Computed values

r²SCAN with HSE06 band edges predicts that Si on N's site in MgCN2 (R-3m) (remark: further charges may be stable) has a transition level (1+/3+) above Ev of 1.40 eV, a transition level (1+/3+) below Ec of 3.68 eV, an acceptor level (1-/0) above Ev of 3.37 eV and an acceptor level (1-/0) below Ec of 1.72 eV.

r2SCAN predicts that diffusion of interstitial Sn in fluorite-type calcium difluoride (Fm-3m, #225) (q=+2) (remark: r2SCAN's barrier changed by -0.37 eV from the smaller supercell to the larger, so it may not be converged in the cell's size) has an energy barrier for three-dimensional migration of 2.67 eV.

HSE06 predicts that C on O's site next to C on O's site in monoclinic ZrO2 (P21/c) (remark: C_O–C_O(+6) may not be converged; a level of C_O–C_O may be missing) has an Eb ((C_O-C_O) (q = +6) formed from C_O (q = +3) + C_O (q = +3), positive = bound) of 2.26 eV.

r2SCAN predicts that the (11-1) facet of Mg8Rh2Pd intermetallic (C2/m, #12) (terminated by Mg over Mg and Mg) has a surface relaxation Δz of the outer Mg atoms (relative to the slab center, outward positive) of -0.24 Å.

r2SCAN gives a neutral vacancy on the Cr sublattice (V_Cr) in chromium germanide Cr5Ge3 (I4/mcm, #140) (Wyckoff position 4b (0, 0.5, 0.25), in the Cr-rich limit) a formation energy before geometry optimization of 0.74 eV and a change in net magnetic moment of 3.6 μB.

HSE06 predicts that Mg incorporated on the Hf sublattice next to Sc incorporated on the Hf sublattice (Mg_Hf–Sc_Hf) in HfZrO4 (hafnium zirconate) (Pc, #7) (atomically ordered alloy) has an Eb ((Mg_Hf-Sc_Hf) (q = -3) formed from Mg_Hf (q = -2) + Sc_Hf (q = -1), positive = bound) of -0.28 eV.

r2SCAN gives the (010) facet of EuCuIn4 intermetallic (Cmcm, #63) (terminated by a half-occupied layer of In over In) a local magnetic moment of the topmost Eu atoms of 6.93 μB.

HSE06 predicts that Mg incorporated on the Ga sublattice (Mg_Ga) in CuGaO3SSr2 (P4/nmm, #129) has an acceptor level (1-/0) above Ev of 0.10 eV and an acceptor level (1-/0) below Ec of 1.96 eV.

r²SCAN with HSE06 band edges gives antisite Bi on the In sublattice (Bi_In) in bismuth indium sulfide Bi3In5S12 (C2/m, #12) (2c site (0, 0, 0.5), most favorable growth conditions for this defect) (remark: further charges may be stable) a formation energy E_f of the defect with charge 0 for a Fermi level at the top of the valence band of 0.25 eV.

r²SCAN with HSE06 band edges gives a vacancy on the F sublattice (V_F) in BaTiF6 (barium fluorotitanate) (R-3m, #166) a donor level (0/1+) above Ev of 5.61 eV and a donor level (0/1+) below Ec of 1.11 eV.

r2SCAN predicts that the (001) surface of AgPdRhO4 (Imma) (ending in half a plane of Ag over 2 O) has a work function Φ of 4.59 eV.

r²SCAN+rVV10 with HSE06 band edges gives antisite Mg on the Be sublattice (Mg_Be) in magnesium beryllium telluride MgBe2Te3 (Cc, #9) (4a site (0.5, 0.24, 0.99), most favorable growth conditions for the defect) a formation energy E_f of the defect with charge 0 for a Fermi level at the top of the valence band of 0.17 eV.

HSE06 predicts that α-gallium orthophosphate(01-12) (terminated by O over O, from the bulk band edges) has an EA of 2.61 eV.

r²SCAN on a learned potential's paths gives La migration by the interstitial mechanism in La3YO6 (R-3) (charge: 3, path: the easiest that leads in all three directions) a migration energy for three-dimensional diffusion of 1.51 eV.

r²SCAN+rVV10 with HSE06 band edges gives antisite Bi on the S sublattice (Bi_S) in α-NaFeO2-type potassium bismuth disulfide (optimal growth conditions for forming the defect) (remark: further charges may be stable) a formation energy E_f of the defect with charge +3 for a Fermi level at the top of the valence band of -0.71 eV, a formation energy E_f of the defect with charge +2 for a Fermi level at the top of the valence band of 0.19 eV, a formation energy E_f of the defect with charge +1 for a Fermi level at the top of the valence band of 1.06 eV, a formation energy E_f of the defect with charge 0 for a Fermi level at the top of the valence band of 2.01 eV and a formation energy E_f of the defect with charge -1 for a Fermi level at the top of the valence band of 3.05 eV.

HSE06 gives the (110) facet of barium zirconium titanium oxide Ba4Zr3TiO12 (I4mm, #107) (terminated by a half-occupied layer of O over Ba2Zr2O2, from the bulk band edges) an EA of 2.81 eV.

r2SCAN predicts that the (10-10) surface of LaPdCu (P-6m2) (ending in Pd over La) has a work function Φ of 4.00 eV.

r²SCAN+rVV10 with HSE06 band edges predicts that a vacancy on the S sublattice (V_S) in Sb2S3 (antimony(III) sulfide) (P-1, #2) (2i site, fractional coordinates 0.28, 0.43, 0.61, growth regime where this defect forms most readily) (remark: further charges may be stable; From another starting structure this defect rearranged the whole cell, so a lower form exists, its energies are upper limits, and its levels may be wrong) has a formation energy E_f of the defect with charge +2 for a Fermi level at the top of the valence band of -0.34 eV, a formation energy E_f of the defect with charge +1 for a Fermi level at the top of the valence band of 0.25 eV, a formation energy E_f of the defect with charge 0 for a Fermi level at the top of the valence band of 0.68 eV, a formation energy E_f of the defect with charge -1 for a Fermi level at the top of the valence band of 2.93 eV and a formation energy E_f of the defect with charge -2 for a Fermi level at the top of the valence band of 5.21 eV.

DD-RSH-CAM predicts that Sr on K's site in KSrCoH6 (F-43m) (remark: further charges may be stable) has a donor level (0/1+) above Ev of 4.97 eV and a donor level (0/1+) below Ec of 1.95 eV.

r²SCAN+U predicts that GeMnNa2O4(010) (Pc, #7) (terminated by NaMnO over O, O and Ge) has a surface relaxation Δz of the outer Mn atoms (relative to the slab center, outward positive) of -0.36 Å, a surface relaxation Δz of the outer Na atoms (relative to the slab center, outward positive) of 0.03 Å and a surface relaxation Δz of the outer O atoms (relative to the slab center, outward positive) of -0.09 Å.

r²SCAN+rVV10 with HSE06 band edges gives Cr incorporated on the Sn sublattice (Cr_Sn) in barium gold tin sulfide BaAu2SnS4 (C2221, #20) (optimal growth conditions for forming the defect) (remark: further charges may be stable) a formation energy E_f of the defect with charge 0 for a Fermi level at the top of the valence band of 1.28 eV, a formation energy E_f of the defect with charge -1 for a Fermi level at the top of the valence band of 2.06 eV and a formation energy E_f of the defect with charge -2 for a Fermi level at the top of the valence band of 3.65 eV.

r2SCAN gives As4Ca5P4(110) (C2/m, #12) (terminated by a half-occupied layer of Ca over As) a surface energy per unit area of 0.86 J/m².

r2SCAN predicts that the zirconium selenide Zr2Se (Pnnm, #58) has a mean atomic volume of 20.3 A^3/atom. In experiments on it, the volume is 19.91 Å³/atom (diffraction).

r2SCAN gives Cl on C's site next to N on C's site in 4H-SiC (P63mc) an Eb ((Cl_C-N_C) (q = +3) formed from Cl_C (q = +2) + N_C (q = +1), positive = bound) of -0.73 eV, an Eb ((Cl_C-N_C) (q = +2) formed from Cl_C (q = +1) + N_C (q = +1), positive = bound) of 0.00 eV, an Eb ((Cl_C-N_C) (q = +1) formed from Cl_C (q = 0) + N_C (q = +1), positive = bound) of 0.22 eV and an Eb ((Cl_C-N_C) (q = 0) formed from Cl_C (q = -1) + N_C (q = +1), positive = bound) of 0.51 eV.